First-principles data

Al4 Cr2 Ga1 O18 V5 (P-1, no. 2), (001) surface plane
functional: r2SCAN meta-GGA
valence band maximum below the vacuum level: 4.0 eV

Ni3 O8 V2 (P4332, no. 212), (100) surface plane
functional: r2SCAN meta-GGA
valence band maximum below the vacuum level: 6.2 eV

Al4 Ca1 O7 (Cmcm, no. 63), (130) surface plane
functional: r2SCAN meta-GGA
valence band maximum below the vacuum level: 5.4 eV

AgAu2Al3O6 (C2/m), (13-1) surface
functional: r2SCAN meta-GGA
valence band maximum below the vacuum level: 5.1 eV

Cs1 F1 O6 W2 (C2, no. 5), (001) surface plane
functional: r2SCAN+rVV10
valence band maximum below the vacuum level: 6.7 eV

WS2 (P-62c), (0001) surface
functional: r2SCAN+D4
valence band maximum below the vacuum level: 5.6 eV
lab value: WS2 (R3m): ionisation energy 5.74 eV (film, 1 layer)

Ga4 O7 Sn1 (Pmn21, no. 31), (210) surface plane
functional: r2SCAN meta-GGA
valence band maximum below the vacuum level: 6.4 eV

orthorhombic Ag2SO4, (111) surface plane
functional: r2SCAN+rVV10
valence band maximum below the vacuum level: 5.6 eV

Al1 Nb1 O3 (P-62m, no. 189), (10-12) surface plane
functional: r2SCAN meta-GGA
valence band maximum below the vacuum level: 4.0 eV

Na4 O5 Te1 (P-1, no. 2), (11-1) surface plane
functional: r2SCAN meta-GGA
valence band maximum below the vacuum level: 4.9 eV

Ba3 Mg1 O8 Si2 (P-3, no. 147), (10-10) surface plane
functional: r2SCAN meta-GGA
valence band maximum below the vacuum level: 5.6 eV

Si2S3Cl2 (C2/m), (001) surface
functional: r2SCAN+rVV10
valence band maximum below the vacuum level: 6.8 eV

Ba1 Ni2 O8 V2 (R-3, no. 148), (0001) surface plane
functional: r2SCAN+U
valence band maximum below the vacuum level: 5.2 eV

As1 K1 La2 Se2 (P-3m1, no. 164), (0001) surface plane
functional: r2SCAN+rVV10
valence band maximum below the vacuum level: 2.1 eV

CaBiO(PO4) (P21/c), (001) surface
functional: r2SCAN meta-GGA
valence band maximum below the vacuum level: 6.1 eV

F4 In1 Tl1 (Pbcm, no. 57), (100) surface plane
functional: r2SCAN meta-GGA
valence band maximum below the vacuum level: 6.6 eV